Q: What does r2SCAN give for monoclinic niobium(IV) oxide (space group C2, monoclinic) (remark: without LO-TO splitting)?
A: The highest zone-center phonon is 819 cm-1.

Q: What does r2SCAN+U give for triclinic Cs3MnO3 (space group P-1, triclinic) (remark: without LO-TO splitting)?
A: The highest zone-center phonon is 601 cm-1.

Task: estimate the PBEsol+U result for double perovskite Gd2IrMgO6 (remark: without LO-TO splitting).
Answer: highest zone-center phonon 676 cm-1

Task: estimate the r2SCAN result for TbMoO4F (space group P21/c) (remark: without LO-TO splitting).
Answer: highest zone-center phonon 994 cm-1

Task: estimate the r2SCAN result for cubic ordered In0.75Al0.25P (space group P-43m, cubic) (remark: without LO-TO splitting).
Answer: highest zone-center phonon 394 cm-1

Task: estimate the r2SCAN+U result for triclinic La4MgO12Ti3 (space group P-1, triclinic) (remark: without LO-TO splitting).
Answer: highest zone-center phonon 675 cm-1

Task: estimate the r2SCAN result for orthorhombic NiPd2Te2 (space group Ibam, orthorhombic) (remark: without LO-TO splitting).
Answer: highest zone-center phonon 261 cm-1

Task: estimate the r2SCAN result for rhombohedral Cu3K3P2 (space group R-3m, rhombohedral) (remark: without LO-TO splitting).
Answer: highest zone-center phonon 371 cm-1

Q: What does r2SCAN+rVV10 give for triclinic NpH3CPO5 (space group P-1, triclinic) (remark: has imaginary modes; without LO-TO splitting)?
A: The highest zone-center phonon is 3144 cm-1.

Q: What does r2SCAN+U give for monoclinic CoLa3NiO8Sr (space group Pm, monoclinic) (remark: has imaginary modes; without LO-TO splitting)?
A: The highest zone-center phonon is 680 cm-1.

Q: What does r2SCAN give for tetragonal C2CuNa (space group P4/mmm, tetragonal) (remark: without LO-TO splitting)?
A: The highest zone-center phonon is 1998 cm-1.

Task: estimate the r2SCAN result for half-Heusler BiGdNi (remark: without LO-TO splitting).
Answer: highest zone-center phonon 155 cm-1

Q: What does r2SCAN give for TiRuRhGa (space group F-43m) (remark: without LO-TO splitting)?
A: The highest zone-center phonon is 246 cm-1.

Task: estimate the r2SCAN result for black dioptase (copper(II) metasilicate) (space group R-3, rhombohedral) (remark: without LO-TO splitting).
Answer: highest zone-center phonon 1055 cm-1

Experimentally, CoSi (B20 cubic, P213) has a highest zone-centre phonon of 423.4 cm⁻¹ (single crystal, 40 K, inelastic neutron scattering).
Q: What does r2SCAN give for CsCl-type cobalt monosilicide (space group Pm-3m, cubic) (remark: without LO-TO splitting)?
A: The highest zone-center phonon is 290 cm-1.

Q: What does r2SCAN+rVV10 give for tetragonal AmIO (space group P4/nmm, tetragonal) (remark: without LO-TO splitting)?
A: The highest zone-center phonon is 416 cm-1.

Q: What does PBEsol+U give for Ag5F7 (space group P-1) (remark: has imaginary modes; without LO-TO splitting)?
A: The highest zone-center phonon is 386 cm-1.

As measured, SnWO4 (P213) has a highest zone-centre phonon of 955.8 cm⁻¹ (Raman and infrared spectroscopy).
Task: estimate the r2SCAN result for SnWO4 (space group P213) (remark: without LO-TO splitting).
Answer: highest zone-center phonon 972 cm-1

Q: What does r2SCAN give for Ba2Lu2O5 (space group Ima2) (remark: without LO-TO splitting)?
A: The highest zone-center phonon is 654 cm-1.

Experiment gives LaTaO4 (P21/c) a highest zone-centre phonon of 832 cm⁻¹ (polycrystal, 97.5% dense, infrared reflectivity fit).
Q: What does r2SCAN give for LaTaO4 (space group C2/c) (remark: without LO-TO splitting)?
A: The highest zone-center phonon is 803 cm-1.

Q: What does r2SCAN+rVV10 give for monoclinic MnTe5Zn4 (space group Cm, monoclinic) (remark: without LO-TO splitting)?
A: The highest zone-center phonon is 207 cm-1.

Task: estimate the r2SCAN result for orthorhombic AlBiS5Sr2 (space group Cmc2_1, orthorhombic) (remark: without LO-TO splitting).
Answer: highest zone-center phonon 498 cm-1

Task: estimate the r2SCAN result for cubic manganese monogermanide (space group P2_13, cubic) (remark: without LO-TO splitting).
Answer: highest zone-center phonon 272 cm-1

Task: estimate the r2SCAN+U result for orthorhombic BaCoHo2O5 (space group Pnma, orthorhombic) (remark: has imaginary modes; without LO-TO splitting).
Answer: highest zone-center phonon 612 cm-1

Q: What does r2SCAN+rVV10 give for tetragonal BrCs2N3 (space group P4/mbm, tetragonal) (remark: without LO-TO splitting)?
A: The highest zone-center phonon is 2098 cm-1.

Q: What does r2SCAN+rVV10 give for orthorhombic As2InK2Na (space group Ibam, orthorhombic) (remark: without LO-TO splitting)?
A: The highest zone-center phonon is 215 cm-1.

Task: estimate the r2SCAN+rVV10 result for RuOCl2 (space group Immm) (remark: without LO-TO splitting).
Answer: highest zone-center phonon 683 cm-1

Task: estimate the r2SCAN+U+rVV10 result for triclinic MnS6Ta2 (space group P-1, triclinic) (remark: without LO-TO splitting).
Answer: highest zone-center phonon 411 cm-1

Task: estimate the r2SCAN+U result for tetragonal BiFeO6Ta (space group P4_2nm, tetragonal) (remark: has imaginary modes; without LO-TO splitting).
Answer: highest zone-center phonon 780 cm-1

Task: estimate the r2SCAN result for hexagonal Cs2Mo3O12Se (space group P6_3, hexagonal) (remark: without LO-TO splitting).
Answer: highest zone-center phonon 977 cm-1

Q: What does r2SCAN give for monoclinic F3O2Pd2 (space group C2/c, monoclinic) (remark: without LO-TO splitting)?
A: The highest zone-center phonon is 634 cm-1.

Task: estimate the r2SCAN+U result for monoclinic MgO8V4 (space group C2, monoclinic) (remark: without LO-TO splitting).
Answer: highest zone-center phonon 696 cm-1